| compound | symmetry | system | theory | remark | result | experiment |
|---|---|---|---|---|---|---|
| TaWN2 | Cm | -1.6% (001) biaxial strain | GGA-PBEsol | - | volume 11.8 Å³/atom | - |
| MgSnN2 (magnesium tin nitride) | R3m | +1% strain applied along the [0001] axis | SevenNet-0+D3(BJ) (machine-learned potential) | - | energy relative to the unstrained cell 0.901 meV/atom; uniaxial stress, positive in tension 2.042 GPa | - |
| W3MoSe8 | Pmm2 | - | vdW-DF-cx | doubtful: it includes the strain energy of another functional's geometry | formation energy -0.61 eV/atom | - |
| InN (indium(III) nitride) | - | - | PET-OMAD-S+D3(BJ) (machine-learned potential) | - | lowest optical phonon at the zone centre (negative if imaginary) 77.85 cm⁻¹ | - |
| Co2CuAl2 | R3m | - | EAM (force field) | - | volume 13.3 Å³/atom | - |
| rock salt potassium bromide | Fm-3m | - | r²SCAN | - | mean electron effective mass 0.39 m_e | electron mass = 0.7 m_e (polaron mass, cyclotron resonance) |
| rock-salt CaS | Fm-3m | +2% uniaxial strain along [001] | WC | - | calculated smallest direct gap 3.175 eV | unstrained CaS (Fm-3m): smallest direct gap = 5.34 eV |
| PbTiCSn | P3m1 | - | GGA-PBEsol | - | formation energy 0.50 eV/atom | - |
| ordered In0.75Al0.25P0.5Sb0.5 | R3m | +0.5% strain applied along the [11-20] axis | GGA-PBE | - | calculated band gap 0.00 eV | - |
| AuNiPdSn | P3m1 | - | revPBE | doubtful | density of states within about 0.2 eV of the Fermi level 0.643 states/eV per atom | - |
| BiGaS3 | R3c | under 0.5 GPa | MS2 | - | calculated smallest direct gap 1.180 eV | - |
| 4H-copper | - | [11-20] axis strained by +1.5%, remaining dimensions unchanged | LDA | - | calculated band gap 0.00 eV | unstrained Cu (Fm-3m): band gap = 0 eV (a metal, no gap) |
| Ca3NCl3 | Pm-3m | - | PBE+D3(BJ) | - | calculated band gap 1.44 eV | - |
| PdNiSi2 | Pmc2_1 | -2% (100) biaxial strain | PET-OMat-S (machine-learned potential) | - | volume 13.4 Å³/atom | - |
| ZrF (zirconium monofluoride) | R-3m | - | optB88-vdW | - | volume 16.6 Å³/atom | - |
| Sn4C3Ge | P3m1 | +2% uniaxial strain along [1-100] | rev-vdW-DF2 | - | volume 19.1 Å³/atom | - |